First-principles data

Co$_{5}$Al$_{3}$ [Im-3m] was studied in r2SCAN (remark: without LO-TO splitting), where its highest phonon wavenumber at q = 0 (without LO–TO splitting) equals 396 1/cm. SbRh3 [Pm-3m] (+2.4% biaxial strain in the (001) plane) was studied in LDA (remark: without LO-TO splitting), where its highest phonon wavenumber at q = 0 (without LO–TO splitting) equals 230 1/cm. Within PBEsol, Rb$_{4}$Sr$_{4}$AsPBi$_{2}$ [I4mm] (lattice parameters set to Cs$_{4}$Sr$_{4}$AsPBi$_{2}$ values) (remark: without LO-TO splitting) is found to have a highest phonon wavenumber at q = 0 (without LO–TO splitting) of 183 1/cm. P [P2/m] (+1% [010] uniaxial strain) was studied in HSE06+D3(BJ) (remark: without LO-TO splitting), where its highest phonon wavenumber at q = 0 (without LO–TO splitting) equals 491 1/cm. Experimentally, unstrained P (orthorhombic A17 black phosphorus, Cmce) has a highest zone-centre phonon of 467 cm⁻¹ (Raman).